First-principles data

With rigid-ion Morse (force field), we obtain for rock-salt CaO (Fm-3m) (-1.5% uniaxial strain along [110]) (remark: without LO-TO splitting) a highest Γ-point phonon frequency of 406 cm⁻¹. In experiments on unstrained CaO (Fm-3m), the highest zone-centre phonon is 295 cm⁻¹ (infrared dielectric response).
Calculations on TaW5 (Cmmm) (-3.6% uniaxial strain along [001]) with DFT-r2SCAN (remark: without LO-TO splitting) yield a highest Γ-point phonon frequency of 237 cm⁻¹.
With DFT-PBEsol, we obtain for AlIn<sub>2</sub>Ir<sub>3</sub> (P4/mmm) (remark: without LO-TO splitting) a highest Γ-point phonon frequency of 364 cm⁻¹.
Calculations on ordered ScTe<sub>0.5</sub>S<sub>0.5</sub> (R3m) with PET-MAD-S 1.6 (machine-learned potential) (remark: without LO-TO splitting) yield a highest Γ-point phonon frequency of 319 cm⁻¹.
Calculations on Mo<sub>3</sub>V<sub>5</sub> (Pmm2) with DFT-PBEsol (remark: without LO-TO splitting) yield a highest Γ-point phonon frequency of 314 cm⁻¹.
With DFT-r2SCAN, we obtain for PdLiCsF<sub>6</sub> (P312) (remark: without LO-TO splitting) a highest Γ-point phonon frequency of 606 cm⁻¹.
With PET-OMat-S (machine-learned potential), we obtain for AuSrSb (P6<sub>3</sub>/mmc) (remark: without LO-TO splitting) a highest Γ-point phonon frequency of 141 cm⁻¹.
With CHGNet 0.3.0 (machine-learned potential), we obtain for MoCr<sub>2</sub>Nb<sub>2</sub>Ta (Cmmm) (under biaxial strain of +2.4% in the (010) plane) (remark: without LO-TO splitting) a highest Γ-point phonon frequency of 213 cm⁻¹.